Calculated properties

Calculations on ordered Al0.25Ga0.75Sb (#215) with PET-OMat-S (machine-learned potential) yield a κ_l,avg (300 K) of 26.68 W/(m K) and an average lattice thermal conductivity of the isotopically pure crystal at 300 K of 27.19 W/(m K).

With PET-OMAD-S (machine-learned potential), we obtain for ordered Sn0.5Ge0.5 (#44) (remark: metallic, and in good metals electrons carry most of the heat; the lattice part leaves out scattering by electrons, so may be too high) a κ_l,avg (300 K) of 11.56 W/(m K) and an average lattice thermal conductivity of the isotopically pure crystal at 300 K of 12.13 W/(m K).

Calculations on Mg2OS (Pmmn) (at 2 GPa) with PET-OMat-S (machine-learned potential) yield a κ_l,avg (300 K) of 8.903 W/(m K) and an average lattice thermal conductivity of the isotopically pure crystal at 300 K of 9.177 W/(m K).

With PET-MAD-S 1.6 (machine-learned potential), we obtain for SrZrN2 (#166) a κ_l,avg (300 K) of 6.881 W/(m K), a phonon thermal conductivity κ_ph in the plane normal to c at 300 K of 7.095 W/(m K), a κ_L,c(300 K) of 6.454 W/(m K) and an average lattice thermal conductivity of the isotopically pure crystal at 300 K of 6.941 W/(m K).

With r²SCAN, we obtain for HfSnO4 (#113) (remark: doubtful: two programs disagree under PBEsol) a κ_l,avg (300 K) of 21.89 W/(m K), a κ_L,c(300 K) of 26.26 W/(m K) and an average lattice thermal conductivity of the isotopically pure crystal at 300 K of 22.23 W/(m K).

With r²SCAN, we obtain for Ba2HfO4 (#139) (remark: doubtful) a κ_l,avg (300 K) of 4.432 W/(m K), a phonon thermal conductivity κ_ph in the plane normal to c at 300 K of 4.966 W/(m K), a κ_L,c(300 K) of 3.365 W/(m K) and an average lattice thermal conductivity of the isotopically pure crystal at 300 K of 4.442 W/(m K).

With PET-OMat-S (machine-learned potential), we obtain for CaZn2P2 (P-3m1) (+1.5% biaxial strain in the (0001) plane) a κ_l,avg (300 K) of 4.478 W/(m K), a phonon thermal conductivity κ_ph in the plane normal to c at 300 K of 4.857 W/(m K), a κ_L,c(300 K) of 3.719 W/(m K) and an average lattice thermal conductivity of the isotopically pure crystal at 300 K of 4.589 W/(m K). Measurements on unstrained CaZn2P2 (P-3m1) find a thermal conductivity of 3.3 W/(m K) (295 K, experimental lattice thermal conductivity).

Calculations on zircon-type ScVO4 (#141) with GGA-PBEsol yield a κ_l,avg (300 K) of 3.586 W/(m K), a phonon thermal conductivity κ_ph in the plane normal to c at 300 K of 3.660 W/(m K), a κ_L,c(300 K) of 3.438 W/(m K) and an average lattice thermal conductivity of the isotopically pure crystal at 300 K of 3.589 W/(m K).

Calculations on ordered Zn0.5Cd0.5S (#115) with PET-OMAD-S (machine-learned potential) yield a κ_l,avg (300 K) of 15.56 W/(m K), a phonon thermal conductivity κ_ph in the plane normal to c at 300 K of 16.33 W/(m K), a κ_L,c(300 K) of 14.01 W/(m K) and an average lattice thermal conductivity of the isotopically pure crystal at 300 K of 16.72 W/(m K).

With PET-OMAD-S (machine-learned potential), we obtain for K2S (#225) (+1% axial strain in the [111] direction) a κ_l,avg (300 K) of 3.348 W/(m K), a phonon thermal conductivity κ_ph in the plane normal to c at 300 K of 3.384 W/(m K), a κ_L,c(300 K) of 3.275 W/(m K) and an average lattice thermal conductivity of the isotopically pure crystal at 300 K of 3.370 W/(m K).

Calculations on ordered Ga0.2Al0.8N (#71) (-1.5% axial strain in the [010] direction) with PET-OMat-S (machine-learned potential) yield a κ_l,avg (300 K) of 22.51 W/(m K) and an average lattice thermal conductivity of the isotopically pure crystal at 300 K of 22.63 W/(m K).

With PET-OMAD-S (machine-learned potential), we obtain for Al6N5P (#157) ((0001) in-plane biaxial strain of -1.2%) a κ_l,avg (300 K) of 72.46 W/(m K), a phonon thermal conductivity κ_ph in the plane normal to c at 300 K of 70.42 W/(m K), a κ_L,c(300 K) of 76.54 W/(m K) and an average lattice thermal conductivity of the isotopically pure crystal at 300 K of 72.50 W/(m K).

With PET-OMat-S (machine-learned potential), we obtain for zinc-blende BeS (#216) ((111) in-plane biaxial strain of -1%) a κ_l,avg (300 K) of 183.5 W/(m K), a phonon thermal conductivity κ_ph in the plane normal to c at 300 K of 182.1 W/(m K), a κ_L,c(300 K) of 186.4 W/(m K) and an average lattice thermal conductivity of the isotopically pure crystal at 300 K of 200.1 W/(m K).

Calculations on InSb-I with r²SCAN yield a κ_l,avg (300 K) of 16.70 W/(m K) and an average lattice thermal conductivity of the isotopically pure crystal at 300 K of 16.82 W/(m K). As measured, InSb (F-43m) has a thermal conductivity of 17 W/(m K) (zincblende, 298 K).

With r²SCAN, we obtain for BaZnO2 (Cmcm) (at 10 GPa) a κ_l,avg (300 K) of 8.271 W/(m K) and an average lattice thermal conductivity of the isotopically pure crystal at 300 K of 8.362 W/(m K).

With PET-OMat-S (machine-learned potential), we obtain for In2AlAsSb2 (#119) ((001) in-plane biaxial strain of +4.5%) a κ_l,avg (300 K) of 10.66 W/(m K), a phonon thermal conductivity κ_ph in the plane normal to c at 300 K of 12.52 W/(m K) and an average lattice thermal conductivity of the isotopically pure crystal at 300 K of 10.71 W/(m K).